DFT results

We ran r²SCAN on Ba2Ag2NiO2S2 (space group I4/mmm, tetragonal) and found that its max. atomic moment is 1.54 μB and its magnetization is 0.00 T.
We ran r²SCAN on U9B2N9 (space group Cmmm, orthorhombic) and found that its max. atomic moment is 1.56 μB, its magnetization is 0.00 T and its absolute value of the spin polarization at EF is 0.0 %.
When K2Cu2IrO6 (space group C2/m, monoclinic) is calculated with r²SCAN, the max. atomic moment is 0.97 μB, the magnetization is 0.00 T and the energy gain of the FM state over the most stable alternative spin configuration is -45 meV per magnetic atom.
When KNaIrO4 (space group C2/c) is calculated with r2SCAN+rVV10, the max. atomic moment is 0.90 μB, the magnetization is 0.00 T and the energy gain of the FM state over the most stable alternative spin configuration is -179 meV per magnetic atom.
When CaMn2Br6 (space group Pnnm) is calculated with r2SCAN+U+rVV10, the max. atomic moment is 4.56 μB, the magnetization is 0.00 T and the energy gain of the FM state over the most stable alternative spin configuration is -15 meV per magnetic atom.
When MgMnS2 (space group R-3m, rhombohedral) is calculated with r²SCAN, the max. atomic moment is 4.38 μB, the magnetization is 0.00 T and the energy gain of the FM state over the most stable alternative spin configuration is -25 meV per magnetic atom.
When Mn3P2 (space group P-4m2) is calculated with r²SCAN, the max. atomic moment is 4.14 μB, the magnetization is 0.64 T and the energy gain of the FM state over the most stable alternative spin configuration is -253.1 meV per magnetic atom.
When Tl4Cu3F12 (space group P-1, triclinic) is calculated with PBE, the max. atomic moment is 0.69 μB, the magnetization is 0.04 T and the energy gain of the FM state over the most stable alternative spin configuration is -27 meV per magnetic atom.
When NiNb2O6 (space group P42/mnm) is calculated with r²SCAN, the max. atomic moment is 1.64 μB, the magnetization is 0.00 T and the energy gain of the FM state over the most stable alternative spin configuration is -8 meV per magnetic atom.
When V2As (space group Pmmn) is calculated with r²SCAN, the max. atomic moment is 1.64 μB, the magnetization is 0.00 T, the absolute value of the spin polarization at EF is 0.0 % and the energy gain of the FM state over the most stable alternative spin configuration is -37 meV per magnetic atom.
When RbFeO2 (Pbca) is measured, the ordered moment is 3.925 μB (for Fe, neutron powder diffraction). When orthorhombic RbFeO2 is calculated with r2SCAN+U, the max. atomic moment is 3.67 μB, the magnetization is 0.00 T and the energy gain of the FM state over the most stable alternative spin configuration is -327 meV per magnetic atom.
When Mn5AlGe2 (space group Cmcm) is calculated with r²SCAN, the max. atomic moment is 3.49 μB, the magnetization is 1.59 T, the absolute value of the spin polarization at EF is 44 % and the energy gain of the FM state over the most stable alternative spin configuration is 7 meV per magnetic atom.
We ran r²SCAN on Ba3FeO5 (space group I422) and found that its max. atomic moment is 2.81 μB, its magnetization is 0.00 T and its energy gain of the FM state over the most stable alternative spin configuration is -3 meV per magnetic atom.
When MnFeF6 (space group P21/c) is calculated with r2SCAN+U, the max. atomic moment is 4.05 μB, the magnetization is 0.00 T and the energy gain of the FM state over the most stable alternative spin configuration is -66.1 meV per magnetic atom.
We ran r²SCAN on UMgRh2 (space group Fm-3m) and found that its max. atomic moment is 1.98 μB, its magnetization is 0.37 T, its absolute value of the spin polarization at EF is 66 % and its energy gain of the FM state over the most stable alternative spin configuration is 70 meV per magnetic atom.
When CaCoF6 (space group R-3, rhombohedral) is calculated with r²SCAN, the max. atomic moment is 0.81 μB, the magnetization is 0.11 T and the energy gain of the FM state over the most stable alternative spin configuration is 467 meV per magnetic atom.
When Ba2NiTcO6 (space group Fm-3m, cubic) is calculated with HSE06, the max. atomic moment is 1.75 μB, the magnetization is 0.00 T and the energy gain of the FM state over the most stable alternative spin configuration is -16 meV per magnetic atom.
When Mn3Ru3AlAs2 (space group P-62m, hexagonal) is calculated with r²SCAN, the max. atomic moment is 3.86 μB, the magnetization is 1.12 T, the absolute value of the spin polarization at EF is 62 % and the energy gain of the FM state over the most stable alternative spin configuration is 70 meV per magnetic atom.
We ran r2SCAN+U on CuMnF4 (space group P1) and found that its max. atomic moment is 4.19 μB, its magnetization is 0.62 T and its energy gain of the FM state over the most stable alternative spin configuration is -49 meV per magnetic atom.
When K2Fe7O10 (space group P1, triclinic) is calculated with r2SCAN+U, the max. atomic moment is 3.69 μB, the magnetization is 0.18 T and the energy gain of the FM state over the most stable alternative spin configuration is -176 meV per magnetic atom.
When BaNiS2 (space group P4/nmm, tetragonal) is calculated with r²SCAN, the max. atomic moment is 1.09 μB, the magnetization is 0.00 T, the absolute value of the spin polarization at EF is 0.0 % and the energy gain of the FM state over the most stable alternative spin configuration is -48 meV per magnetic atom.
In experiments on NaMnO2 (C2/m), the ordered moment is 2.92 μB (for Mn). When monoclinic NaMnO2 is calculated with r2SCAN+U, the max. atomic moment is 3.32 μB, the magnetization is 0.00 T and the energy gain of the FM state over the most stable alternative spin configuration is -48 meV per magnetic atom.
When PbCu2O4 (space group I4_1/a, tetragonal) is calculated with r²SCAN, the max. atomic moment is 0.58 μB and the absolute value of the spin polarization at EF is 0.0 %.
We ran r2SCAN+U on VOF (space group Pnma, orthorhombic) and found that its max. atomic moment is 1.52 μB, its magnetization is 0.65 T and its energy gain of the FM state over the most stable alternative spin configuration is 3 meV per magnetic atom.